Calculated properties

r2SCAN gives the (101) face of Cu<sub>7</sub>AuIn<sub>8</sub>Te<sub>16</sub> [I-4, no. 82] (remark: may be polar) a surface energy per unit area of 0.4 J/m².

In the lab, CuAlS2 (I-42d) shows a volume of 18.57 Å³/atom (diffraction). r2SCAN+rVV10 gives chalcopyrite CuAlS2 [I-42d] a volume of 18 Å^3/atom.

r2SCAN gives Pd<sub>15</sub>MoSe<sub>32</sub> [P-1, no. 2] a ΔE<sub>f</sub> of -0.3 eV per atom.

r2SCAN predicts that Rb2MnTe2 [Ibam] has a shear modulus of 7 GPa and a Young's modulus E of 20 GPa.

a learned potential (on structures that it relaxed and DFT didn't) predicts that Mg3MoO6 [R3] (ion: Cu, by: interstitial, directions: 1) has a MLIP migration barrier of interstitial Cu along the lowest-energy path of 1.409 eV.

the study of adsorption in HSE06 (starting from r2SCAN's structures) predicts that the (112) face of CaPd<sub>4</sub>P<sub>3</sub> [P4/mmm, no. 123] has an O adsorption energy (HSE06) of 0.27 eV.

OFR2 predicts that interstitial He in Ni7Ru [Fm-3m] has a difference in total cell magnetic moment (with minus without one interstitial He atom) of 1.11 Bohr magnetons.

r2SCAN predicts that the (111) surface of WRh [Pmma] has a surface energy per unit area of 3.0 J/m².

r2SCAN predicts that double perovskite Sr<sub>2</sub>LuSbO<sub>6</sub> [P2<sub>1</sub>/c, no. 14] (spin-paired calculation) has a volume of 14 Å^3/atom.

r2SCAN+rVV10 gives Ta3S2 [Aem2] a K<sub>0</sub> of 137 GPa.

r2SCAN predicts that a neutral vacancy on the O sublattice in Sc<sub>3</sub>InO<sub>2</sub> [Pmmn, no. 59] (O-rich growth conditions) has a formation energy E<sub>f</sub> of 6.4 eV.

OFR2 gives Fe2Co3 [I4/mmm] a density ρ of 8.70 g/cm3 and a N(E<sub>F</sub>) of 0.47 per eV per atom.

r2SCAN predicts that the (114) surface of Nb2Mo [I4/mmm] has a surface energy per unit area of 2.8 J/m².

PBEsol predicts that the (10-10) face of Zr<sub>3</sub>N<sub>2</sub> [R-3c, no. 167] has a surface energy per unit area of 2.5 J/m².

r2SCAN+rVV10 gives Sr<sub>8</sub>Bi<sub>5</sub>I [I-4, no. 82] a magnetization M of 0.0 Bohr magnetons per atom.

the study of doping limits (r2SCAN+rVV10, against HSE06's band edges) gives ordered Mg<sub>0.5</sub>Hg<sub>0.5</sub>Te [I-42d, no. 122] an E<sub>pin</sub>(p-type) − E<sub>VBM</sub> of 0.15 eV, an n-type doping limit below the CBM of 0.17 eV and a lower of the n-type and p-type doping limits of 0.15 eV.

r2SCAN+U gives Ba<sub>2</sub>La<sub>2</sub>Co<sub>4</sub>O<sub>11</sub> [Pmmm, no. 47] a magnetization M of 0.0 Bohr magnetons per atom.

RPBE gives the (10-17) face of Hf<sub>2</sub>Zr<sub>2</sub>N<sub>3</sub> [R-3m, no. 166] (remark: on (10−17), with the saddle 1.92 eV below the gas) a DFT-RPBE N<sub>2</sub> dissociation barrier starting from the gas-phase molecule of 0.00 eV.

the study of a defect (r2SCAN, along one configuration coordinate) predicts that N replacing O in CaC2-type barium dioxide has a Huang-Rhys factor of the defect of 12.8 and an acceptor-related photoluminescence bandwidth (room temperature) of 0.759 eV.

r2SCAN+rVV10 gives LaIn<sub>4</sub> [Cmmm, no. 65] a weighted surface energy of the Wulff shape of 0.83 J/m², a fractional area of the dominant set of symmetry-equivalent faces on the Wulff polyhedron of 27 %, a degree of flatness of the equilibrium particle shape of 1.054, a Wulff shape elongation of 1.02, a Wulff crystal sphericity of 0.96 and a formation energy of a 5 nm nanoparticle of -0.298 eV per atom.

r2SCAN predicts that TbDy3Al8 [R3m] has a K<sub>0</sub> of 87 GPa.

r2SCAN predicts that LaRu<sub>3</sub>B<sub>2</sub> [P6/mmm, no. 191] has a K<sub>0</sub> of 222 GPa.

Measurements on Cd2Mn3O8 (C2/m) find a volume of 11.22 Å³/atom (diffraction). r2SCAN+U predicts that Cd2Mn3O8 [C2/m] has a volume of 11 Å^3/atom.

r2SCAN predicts that the (331) face of MgCu<sub>5</sub> [F-43m, no. 216] has a surface energy per unit area of 1.5 J/m².